DFT results

When TaMoN₂ (P-6, #174) is calculated with MACE-MPA-0 (machine-learned potential), the lowest q = 0 optical phonon frequency ν_opt (minus sign if imaginary) is 43.70 1/cm.
When AlNbO4 (Cmmm) (-1% biaxial strain in the (001) plane) is calculated with DFT (PBE), the lowest q = 0 optical phonon frequency ν_opt (minus sign if imaginary) is -106.7 1/cm, the relative permittivity εr (electronic contribution, averaged over directions) is 5.125 and the mean long-wavelength refractive index is 2.264.
When Cs2NiO2 (I4/mmm) (-2.4% biaxial strain in the (001) plane, other dimensions held) is calculated with DFT (PBEsol), the mean nearest-neighbour distance is 2.213 angstrom, the minimum first-shell coordination distance d_min of Cs is 3.014 angstrom and the maximum distance from Cs to its first-shell neighbors is 3.021 angstrom.
We ran PBE+D3(BJ) on TePBr (P-6m2, #187) and found that its DOS within ~0.2 eV of EF is 0.601 states/eV per atom.
When LuYAl2O6 (P4/mmm) (at 20 GPa) is calculated with DFT (PBE), the calculated minimum direct energy gap is 3.719 eV.
We ran DFT (r2SCAN) on EuS (Fm-3m, #225) (remark: doubtful) and found that its DOS within ~0.2 eV of EF is 0.630 states/eV per atom and its spin polarization around the Fermi energy is 81.73 %.
We ran PET-OMat-S (machine-learned potential) on LaOs₃Pb₂ (P6/mmm, #191) (under 3 GPa) and found that its V/N is 20.9 Å3/atom.
We ran DFT (PBE) on cerussite (PbCO₃) ((001) in-plane biaxial strain of +1%) and found that its electron band mass is 0.69 m_0.
We ran DFT (PBEsol) on CoCuC₂ (Amm2, #38) and found that its net magnetic moment μ is 0.00 μB/atom.
When Sr₂TiRuO₆ (P4/mbm, #127) ((001) in-plane biaxial strain of -2%) is calculated with WC, the DOS within ~0.4 eV of EF is 0.298 states/eV per atom, the spin polarization around the Fermi energy is -3.20 % and the maximum local spin moment is 0.786 μ_B.
We ran DFT (PBEsol) on Hf2NbN3 (P-3m1) and found that its crystal density is 12.25 g/cm3, its lattice parameter a is 3.163 angstrom and its unit cell dimension c is 7.697 angstrom.
When MoAsBr (R3m, #160) (under 1 GPa) is calculated with PBE+D3(BJ), the lowest q = 0 optical phonon frequency ν_opt (minus sign if imaginary) is 146.2 1/cm.
When Sr₃Zr₂S₄Te₃ (I4mm, #107) is calculated with DFT (PBE), the V/N is 31.0 Å3/atom.
When gaspéite (NiCO₃) (uniaxial strain ∥ [11-20]: +2%) is calculated with revTPSS, the calculated minimum direct energy gap is 2.138 eV.
We ran DFT (PBE) on MgZnS2 (Cm) (+1.2% biaxial strain in the (001) plane) and found that its V/N is 21.9 Å3/atom.
We ran GW (G0W0@PBEsol) on InGaP₂ (Cm, #8) (under 2 GPa) and found that its calculated minimum direct energy gap is 1.901 eV. Measurements on InGaP2 (alloy, F-43m) at ambient pressure find a band gap of 1.9 eV (295 K).